GGA-PBE predicts that Zn2(NH3)H(BH4)2(NH2) (space group P1) has a net moment of 0.0 μB/atom.
PBEsol+DMFT on the frontier bands at 600 K, paramagnetic predicts that Ni(OH)3·H2O (space group Pc) (kelvin: 600) has a paramagnet's gap by DMFT on the frontier bands of 1.8 eV, a paramagnet's lasting local moment along one axis by DMFT on the frontier bands of 1 μB and an instantaneous local moment along one axis by DMFT on the frontier bands of 1.01 μB.
r2SCAN meta-GGA gives Mg3Fe2H14 (space group P-4m2) an energy of formation of -0.2 eV/atom.
r²SCAN+rVV10 gives Be3Sb2 (space group P42/nmc) a density of 4.77 g/cm³, an energy above competing phases of 240 meV/atom and a cohesive energy of 3.21 eV/atom.
r²SCAN+D4 gives GeP (space group P3m1) a volume of 22 Å³/atom. When GeP (C2/m) is measured, the volume is 20.75 Å³/atom (90 K, diffraction).
HSE06 hybrid DFT predicts that rutile FeF2 (space group P42/mnm) has a largest atomic moment of 3.45 μB, a magnetisation of 0.00 T and a lead of parallel spins over the best other order of -20 meV per magnetic atom. In the lab, it shows an ordered moment of 4.05 μB (rutile, powder, for Fe, neutron diffraction). In the lab, FeF2 (amorphous) shows a saturation moment per atom of 1.3 μB (film, approximate; saturated at high field, below 21 K, magnetization).
GGA-PBE gives HfIrGe (space group Pnma) a net moment of 0.0 μB/atom.
r²SCAN+U gives Fe3Cr7O16 (space group Pm) a density of 4.89 g/cm³, an energy above competing phases of 52 meV/atom and a states at Fermi level of 0.13 per eV per atom.
r2SCAN meta-GGA gives ZnCo2S4 (space group Pnma) a mass that the first step takes up as O2 of 20.5 %.
r²SCAN+rVV10 gives SrPbBr4 (space group P-1) an energy of formation of -1.7 eV/atom.
HSE06 hybrid DFT predicts that PdTcBr6 (space group R3) has a calculated least direct gap of 1.77 eV.
GGA-PBE gives Y2GeTe (space group R-3m) a density of 5.66 g/cm³, an energy above competing phases of -42 meV/atom, a cohesive energy of 4.85 eV/atom and a states at Fermi level of 0.15 per eV per atom.
r2SCAN meta-GGA gives Li2BeCl4 (space group Fd-3m) a volume of 18 Å³/atom.
r2SCAN meta-GGA predicts that Mn3CoAs2 (space group P4/nmm) has a volume of 15 Å³/atom.
r2SCAN meta-GGA gives Zr2BI (space group P63/mmc) (spin-restricted) a shear modulus of 65 GPa and a Young's modulus of 157 GPa.
r2SCAN meta-GGA predicts that cubic Laves phase GdPt2 has a density of 16.08 g/cm³, a cohesive energy of 6.27 eV/atom and a states at Fermi level of 0.48 per eV per atom.